Q: What does r²SCAN+rVV10 give for LuCo4Au in F-43m?
A: The ΔH<sub>f</sub> is -0.19 eV atom⁻¹.

Q: What does HSE give for ordered ReAs<sub>1.5</sub>P<sub>2.5</sub> in P1?
A: The calculated minimum direct band gap is 0.511 eV and the m<sub>h</sub>* (harmonic average over directions) is 0.356 mₑ.

Q: What does PBEsol+SOC give for Ag<sub>2</sub>Te<sub>2</sub>Se in C2/m (under +2.4% shear between [100] and [010])?
A: The D(E) averaged from about 0.2 eV below to about 0.2 eV above E<sub>F</sub> is 0.524 states/eV per atom.

Q: What does MACE-MPA-0+D3(BJ) (machine-learned potential) give for Cu<sub>2</sub>CdSiTe<sub>3</sub>S in Cm?
A: The V/N is 25.3 Å^3/atom.

Q: What does HSE give for ordered AuCd<sub>0.5</sub>Zn<sub>0.5</sub> in P4/mmm?
A: The D(E) averaged from about 0.2 eV below to about 0.2 eV above E<sub>F</sub> is 0.218 states/eV per atom.

Q: What does HSE give for LaIrAl<sub>3</sub> in I4mm (at the lattice parameters of LaIrGa<sub>3</sub>)?
A: The calculated band-gap energy is 0.00 eV.

Task: estimate the HSE result for ordered Sr<sub>0.5</sub>Ca<sub>0.5</sub>O<sub>2</sub> in P2/c.
Answer: a-axis lattice constant 6.952 Å, b-axis lattice constant 3.761 Å, unit-cell parameter c 7.206 Å, calculated density 3.812 g/cm³, nearest-neighbor distance averaged over all atoms 1.801 Å and angle β between the conventional lattice vectors a and c 117.6 degrees

Task: estimate the HSE result for Au5Si in P-62m.
Answer: D(E) averaged from about 0.2 eV below to about 0.2 eV above E<sub>F</sub> 0.280 states/eV per atom

Task: estimate the HSE12s result for CsCl-type FeSi (biaxial ε<sub>∥</sub> = +2%, (110) plane) (remark: without LO-TO splitting).
Answer: highest phonon wavenumber at q = 0 (without LO–TO splitting) 359 cm⁻¹
Experimentally, unstrained FeSi (cubic B20, P213) has a highest zone-centre phonon of 454 cm⁻¹ (single crystal, 4 K, far-infrared reflectivity).

Q: What does rVV10 give for SnTiSSe<sub>3</sub> in P3m1?
A: The lowest zone-center optical phonon frequency (negative if imaginary) is 24.98 cm⁻¹.

Q: What does r²SCAN give for BSi<sub>2</sub>Sb in I-42d?
A: The V/N is 18.5 Å^3/atom.

Q: What does r²SCAN give for TaPt in Pmma (uniaxially strained by -2% along [001])?
A: The a-axis lattice constant is 4.678 Å, the b-axis lattice constant is 2.801 Å, the unit-cell parameter c is 4.900 Å, the calculated density is 19.45 g/cm³, the nearest-neighbor distance averaged over all atoms is 2.801 Å and the d<sub>min</sub>(Ta–first shell) is 2.801 Å.